Simulation summary

* ZnAl2O4 spinel, Br substitutional on O, 1 in every 16 substituted: DFT (r2SCAN) (remark: doubtful) substitution energy E_sub 8.0 eV
* TiV5W6 (001) surface (#71), film thickness 6.5 Å: r2SCAN+SOC electron work function 5.0 eV
* PdGeS3 (C2/m): r2SCAN+rVV10 lattice parameter a 14.18 Å, lattice parameter b 3.462 Å, c 9.114 Å [expt.: a = 14.217, b = 3.453, c = 9.079 Å (cell quoted from ICSD entry 408505, on the paper's own axes)]
* Sn3Ge4S3Te4 (Cm), As substituting for Te (site 1 of 4), 25% As: DFT (r2SCAN) lattice parameter a 7.846 Å, lattice parameter b 4.055 Å, c 23.33 Å, average distance from the dopant site to its 6 nearest neighbors 2.915 Å, atomic volume change ΔΩ/Ω_0 -4.471 %
* ordered AlAs0.5Sb0.5 (#6): hybrid DFT (HSE06) calculated maximum gap around the Fermi energy 1.311 eV, calculated occupied-unoccupied gap 1.311 eV
* Nb8TaIr23 (P4/mmm): mBEEF density of states within about 0.4 eV of the Fermi energy 0.446 states/eV per atom
* Ti2WB2, film, in (100) orientation,, thickness t ≈ 9 Å (ordered-cell indices), Hf substitution at the outermost Ti sites: DFT (r2SCAN) density of states within about 0.2 eV of the Fermi energy 0.517 states/eV per atom
* Cu2GaAlS4 (#42): DFT (PBEsol) optical transition energy (median) 5.369 eV